Compound & Symmetry & Case & experiment & Theory & Atomic volume [Å^3/atom] \\
\hline
wurtzite GaAs & P63mc & - & GaAs (F-43m): volume 22.59 Å³/atom (diffraction) & PET-OMAD-S (machine-learned potential) & 22.7 \\
BaAlSiH & P3m1 & - & - & PET-MAD-S 1.6 (machine-learned potential) & 21.2 \\
ZrTiN & Cmmm & +2% uniaxial deformation along [010] & - & GGA-PBE & 14.4 \\
ordered In0.5Ga0.5Bi & P3m1 & - & - & LDA & 33.5 \\
ordered Ta0.5Nb0.5N & P4/mmm & - & - & GGA-PBE & 10.7 \\
ordered In0.5Al0.5As0.5P0.5 & Pmm2 & ε_biax = -2% in the (001) plane & - & PET-MAD-S 1.6 (machine-learned potential) & 23.7 \\
Sr2ZrSnO6 & I4/m & ε_biax = +0.75% in the (100) plane & - & rigid-ion Morse (force field) & 13.9 \\
TaNbO5 & P2/m & - & - & GGA-PBEsol & 17.3 \\
alpha-Ti & - & +1.5% uniaxial deformation along [11-20] & unstrained Ti (P63/mmc): volume 17.64 Å³/atom (diffraction) & GFN1-xTB (tight binding) & 18.4 \\
CuS & P42/mmc & P = 20 GPa & CuS (P63/mmc) at ambient pressure: volume 17.01 Å³/atom (diffraction) & LDA & 14.5 \\
KO4I & I41/a & - & volume 17.49 Å³/atom (diffraction) & GGA-PBE & 18.6 \\
AuAlSe2 & R3m & - & - & PET-OMat-S (machine-learned potential) & 26.7 \\
ordered HgS0.6Te0.4 & R3m & - & - & r²SCAN & 29.7 \\
KLaZr2O6 & P4/mmm & - & - & SevenNet-0 (machine-learned potential) & 14.6 \\
ordered PbS0.5Se0.5 & Pmmn & P = 1.5 GPa & - & rVV10 & 28.1 \\
ordered Ba0.5Sr0.5HfO3 & R3m & - & - & GGA-PBEsol & 14.1 \\
LaOs2Si2 & I4/mmm & - & - & GGA-PBE & 18.0 \\
MnIrGa2 & P4/mmm & -1% uniaxial deformation along [100] & - & GGA-PBEsol & 13.3 \\
Ru2Ga3 & P63/mmc & - & - & GGA-PBEsol & 15.3 \\
MnFeCo3Ni3 & P-4m2 & ε_biax = -1% in the (001) plane & - & MEAM (force field) & 11.2 \\
FeCo2PdNi4 & P-4m2 & - & - & EAM (force field) & 11.6 \\
Ga3As2Sb & P3m1 & - & - & SevenNet-l3i5 (machine-learned potential) & 25.6 \\
ordered Sn0.125Si0.375Ge0.5 & P-4m2 & - & - & GFN1-xTB (tight binding) & 24.2 \\
Al2NP & P3m1 & ε_biax = +1.2% in the (10-10) plane & - & LDA & 14.9 \\